formula & symmetry & system & theory & remark & result & measured \\
\hline
rhombohedral Pb$_5$Sn$_2$S$_5$Se$_2$ & R3m & - & MACE-MPA-0 (machine-learned potential) & - & bulk elastic modulus 47 GPa & - \\
orthorhombic CoNi$_3$V$_2$Si$_6$ & Fmm2 & - & PET-OMat-S (machine-learned potential) & - & bulk elastic modulus 158 GPa & - \\
cubic GaN & - & +1.2% shear, axes [110] and [001] & HSE06+BSE & - & BSE refractive index at 589 nm 2.552 & unstrained GaN (zincblende, F-43m): refractive index = 2.5 (at 413 nm) \\
monoclinic W$_2$Nb$_2$S$_4$Te$_3$Se & Pm & - & r2SCAN+rVV10 & doubtful: the cell and its end members may not have kept one structure & ΔH$_{mix}$ relative to WNbS$_2$Se$_2$ (R3m) and WNbS$_2$Te$_2$ (R3m) -3.920 meV per atom & - \\
Ti3Ge & I4/mmm & - & r²SCAN & without LO-TO splitting & ω$_{max}$(Γ) 299 cm⁻¹ & - \\
tetragonal Ta$_3$Pd$_2$ & I4/mmm & (001) plane strained biaxially by -1% & r²SCAN & - & lowest zone-centre optic mode frequency (negative when imaginary) 102.3 cm⁻¹ & - \\
monoclinic HgZnCdSe$_3$ & Cc & uniaxial strain ∥ [010]: -1% & Stillinger-Weber (force field) & - & volume 26 Å^3/atom & - \\
trigonal SrCaNI & P$\bar{3}$m1 & (0001) plane strained biaxially by -1.5% & HSE06 & - & calculated bandgap 3.1 eV & - \\
hexagonal YCd$_2$ & P6/mmm & - & PET-OMat-S (machine-learned potential) & without LO-TO splitting & ω$_{max}$(Γ) 151 cm⁻¹ & - \\
rhombohedral PdMgF$_6$ & R$\bar{3}$ & - & PET-OMAD-S (machine-learned potential) & - & lowest zone-centre optic mode frequency (negative when imaginary) 129.8 cm⁻¹; average κ$_L$ at 300 K 8.839 W/mK; phonon thermal conductivity κ$_{ph}$ in the plane normal to c at 300 K 7.660 W/mK; lattice thermal conductivity parallel to c (300 K) 11.20 W/mK; isotopically pure lattice thermal conductivity κ$_{pure}$ at 300 K, averaged over x, y and z 8.895 W/mK & - \\
trigonal CsRb$_2$Br$_3$ & P$\bar{3}$m1 & - & PBEsol & - & average electron effective mass 0.36 m_e & - \\
Ba4MgTe5 & R-3m & - & r2SCAN+D3(BJ) & doubtful: it includes the strain energy of another functional's geometry & formation energy -1.8 eV/atom & - \\
Zr4InSiC2 & P-6m2 & - & r²SCAN & - & formation energy -0.9 eV/atom & - \\
monoclinic BaSrH$_3$Br & C2/m & - & RPA@r2SCAN & - & ΔH$_{mix}$ relative to Ba$_2$H$_3$Br (P$\bar{3}$m1) and Sr$_2$H$_3$Br (P$\bar{3}$m1) 2.955 meV per atom & - \\
monoclinic Zr$_6$AlGa$_2$C$_3$ & C2/m & - & r²SCAN & - & average DOS within approximately ±0.4 eV of the Fermi level 0.347 states/eV per atom; highest Gamma-point phonon wavenumber of the calculated cell 578.6 cm⁻¹; ΔH$_{mix}$ relative to Zr$_2$GaC (R$\bar{3}$m) and Zr$_2$AlC (R$\bar{3}$m) 4.771 meV per atom & - \\
Cs3KSe2 & P-4m2 & - & PBEsol & - & Debye temperature derived from elastic moduli 113.8 K & - \\
orthorhombic PbHgTe$_2$ & Pmn2$_1$ & at 1 GPa & HSE06 & - & calculated smallest valence-to-conduction band gap at the same k-point 1.108 eV & - \\
rhombohedral Cd$_3$Zn$_2$Se$_2$Te$_3$ & R3m & +1.5% (0001) biaxial strain, out-of-plane dimension fixed & PBEsol & without LO-TO splitting & ω$_{max}$(Γ) 211 cm⁻¹ & - \\
triclinic In$_2$GaAlSb$_2$P$_2$ & P1 & - & r2SCAN+SOC & - & volume 27 Å^3/atom & - \\
tetragonal ZrNbMn$_2$ & P4/mmm & - & PET-OMat-S (machine-learned potential) & - & bulk elastic modulus 165 GPa & - \\
Y6Pd2Li3Ag & I4mm & - & LDA & - & average DOS within approximately ±0.4 eV of the Fermi level 0.941 states/eV per atom & - \\
tetragonal CaFI & P4/nmm & - & LDA & - & formation energy -3.1 eV/atom & - \\
MnP-type PtGe & Pnma & - & r2SCAN+D3(BJ)-ATM & - & volume 16 Å^3/atom & volume = 16.08 Å³/atom (diffraction) \\
orthorhombic MgAlGaO$_4$ & Imma & - & HLE17 & - & calculated smallest valence-to-conduction band gap at the same k-point 4.294 eV & - \\
orthorhombic InS & Pnnm & (001) plane strained biaxially by -0.8% & r²SCAN & - & first-shell S bond distance (max.) 2.559 Å; strain perpendicular to the (001) plane 0.293 % & - \\
orthorhombic ScIr$_2$AuB$_2$ & Cmmm & - & r2SCAN+D3(BJ)-ATM & - & formation energy -0.4 eV/atom & - \\
cubic NiAlP & F$\bar{4}$3m & - & BLYP & without LO-TO splitting & ω$_{max}$(Γ) 280 cm⁻¹ & - \\
hexagonal TaW$_2$ReP$_4$ & P$\bar{6}$m2 & - & PBEsol & - & elastic constant C$_{33}$ 508.8 GPa; elastic constant C$_{44}$ 186.1 GPa; polycrystalline Poisson's ratio ν (Hill average) 0.277; longitudinal sound velocity v$_l$ (polycrystalline) 5.852 km/s; shear sound speed (polycrystalline) 3.250 km/s; Debye temperature derived from elastic moduli 442.6 K & - \\
rhombohedral Sr$_2$Rh$_3$Zn & R$\bar{3}$m & - & HSEsol & - & calculated bandgap 0.0 eV & - \\
trigonal ZnS & P3m1 & - & optB88-vdW & - & calculated smallest valence-to-conduction band gap at the same k-point 2.074 eV & ZnS (sphalerite, F-43m): band gap = 3.8 eV (p-type) \\
tetragonal LiBa$_4$CuC$_2$O$_{10}$ & I$\bar{4}$2m & uniaxial strain ∥ [100]: +1.5% & HSE06 & without LO-TO splitting & ω$_{max}$(Γ) 1497 cm⁻¹ & - \\
cubic Ag$_3$Pd & Pm$\bar{3}$m & lattice fixed to that of Ag$_3$Cu & PBEsol & doubtful & average DOS within approximately ±0.2 eV of the Fermi level 0.279 states/eV per atom; mean carrier speed at the Fermi energy 8.876 10⁵ m/s & - \\